vdW-DF3-opt2 gives YAuIn5 (P4/mmm, #123) a volume of 24.4 Å^3/atom.

rSCAN predicts that NaAlAsH (P6_3mc, #186) has a volume of 18.6 Å^3/atom.

DFT (PBEsol) gives Cs4TlCl5 (I4, #79) a volume of 39.2 Å^3/atom.

HSEsol gives CrAu5 (Cmmm, #65) a volume of 16.7 Å^3/atom.

HSE06 hybrid DFT gives Ag2NaLiZn2Se4 (C222, #21) a volume of 29.9 Å^3/atom.

LAK gives Heusler ZrNi2In a volume of 16.2 Å^3/atom.

HSE06 hybrid DFT predicts that AgMn2TlTe4 (I-42m, #121) has a volume of 33.7 Å^3/atom.

vdW-DF3-opt1 gives KGeP (P3m1, #156) a volume of 24.7 Å^3/atom.

DFT (PBEsol) gives LiZrIrSn (F-43m, #216) a volume of 16.5 Å^3/atom.

PET-OMat-S (machine-learned potential) gives MoZnB4 (Immm) a volume of 8.9 Å^3/atom.

HSE06 hybrid DFT gives BaCu2 (Cmmm, #65) a volume of 25.8 Å^3/atom.

r2SCAN meta-GGA predicts that K2AuF (R-3m) has a volume of 26.0 Å^3/atom.

DFT (PBEsol) predicts that SnGe3 (R3m, #160) (under biaxial strain of -0.5% in the (0001) plane) has a volume of 25.6 Å^3/atom.

DFT (PBEsol) gives Mg4AuIn (I422) a volume of 21.5 Å^3/atom.

HSE06 hybrid DFT gives Ta2Co (I4/mcm, #140) (under biaxial strain of +2% in the (110) plane) a volume of 15.4 Å^3/atom. In the lab, unstrained Ta2Co (I4/mcm) shows a volume of 15.49 Å³/atom (diffraction).

DFT (PBEsol) gives RuGa2 (Fddd, #70) (P = 1.5 GPa) a volume of 13.8 Å^3/atom.